Computed values

According to HSE06 hybrid DFT, trigonal NaClF2 in P3_121, #152 has a computed band gap of 4.51 eV.
According to r2SCAN+rVV10, tetragonal LiAgO in I4/mmm, #139 has a volume of 13.0 Å³ per atom.
At the r2SCAN+D4 level, triclinic (POCl3)(Cl2) in P1, #1 shows a computed least direct gap of 3.38 eV.
At the r2SCAN+rVV10 level, tetragonal RbOH·2H2O in P4_2mc, #105 shows a net magnetic moment of 0.00 μB per atom.
According to r2SCAN meta-GGA, Ba2Cd9Zn8 in R-3m has a density of 7.38 g/cm³, an energy above competing phases of 106 meV/atom, a cohesive energy of 1.47 eV/atom and a states at Fermi level of 0.38 per eV per atom.
At the r2SCAN+rVV10 level, orthorhombic KSiH3 (silylpotassium) in Pnma, #62 shows a net magnetic moment of 0.00 μB per atom.
At the HSE06+D3 level, tetragonal Tl5Se2I in I4/mcm, #140 shows a computed least direct gap of 0.88 eV, a density of 8.87 g/cm³ and an energy above competing phases of -9 meV/atom.
According to r2SCAN meta-GGA, rhombohedral KLi6IrO6 in R-3m, #166 has a volume of 9.8 Å³ per atom.
According to r2SCAN meta-GGA, triclinic LiMnCl3 in P-1, #2 has a largest atomic moment of 4.43 μB, a magnetisation of 0.28 T and a lead of parallel spins over the best other order of -27 meV per magnetic atom.
At the DFT (PBE) level, tetragonal Be3As2 (beryllium arsenide) in P-4m2, #115 shows a density of 3.97 g/cm³ and a cohesive energy of 3.51 eV/atom.
According to r2SCAN meta-GGA, LuTaO4 in P21/c (no spin) has a volume of 11.1 Å³ per atom. In the lab, LuTaO4 (P2/c) shows a volume of 11.92 Å³/atom (diffraction).
At the rev-vdW-DF2 level, Tl2TeBr6 in I4/m shows a net magnetic moment of 0.00 μB per atom.
At the HSE06 hybrid DFT level, orthorhombic LuAgTeSe in P2_12_12_1, #19 shows a computed band gap of 1.68 eV.
According to rev-vdW-DF2, tetragonal Ti2CuH2 in I4/mmm, #139 has a volume of 10.0 Å³ per atom.
According to r2SCAN+U, KMnFeO4 in Pc (remark: the magnetic order is undecided) has a largest atomic moment of 3.96 μB, a magnetisation of 0.24 T and a lead of parallel spins over the best other order of -28 meV per magnetic atom.
According to r2SCAN meta-GGA, tetragonal Ni3Zn in I4/mmm, #139 has a formation energy of -0.11 eV per atom.